First-principles data

[PBE] L12 Mg3Sn: V/N = 22.7 Å3/atom
[r2SCAN] MoAl5BC3 (space group P3m1): incompressibility = 176 GPa
[HSE06] SrIBr (space group Pnma): computed E_gap = 4.96 eV; vs experiment: optical gap 5.7 eV (78 K)
[r2SCAN+rVV10] Y6PtI10 (space group P-1), spin polarization neglected: formation energy = -1.49 eV atom⁻¹
[r2SCAN+rVV10] Rb2SeCl6 (space group Fm-3m): crystallographic density Dx = 3.15 g/cm^3, E_compound − E_competing phases = -103 meV/atom, E_coh per atom = 2.77 eV atom⁻¹; vs experiment: density 3.07 g/cm³ (cubic I1_1)
[r2SCAN+U] Li2FeF4 (space group I4/mmm): V/N = 10.3 Å3/atom
[r2SCAN+rVV10] W2Mo3Te6Cl6 (space group P1): V/N = 24.9 Å3/atom
[HSE06] ScZr3N5 (space group Cm): computed min. direct gap = 2.73 eV
[PBEsol+U+V (U and V by linear response)] RbKCoO3 (space group Ama2), element: Co: PBEsol+U+V max. site moment = 2.78 μ_B
[r2SCAN] cubic perovskite CsZnF3: computed E_gap = 4.62 eV
[r2SCAN] LuMnGe (space group P4/nmm): net magnetization = 0.00 μB per atom
[r2SCAN] IrSiAs (space group Pmn2_1): net magnetization = 0.00 μB per atom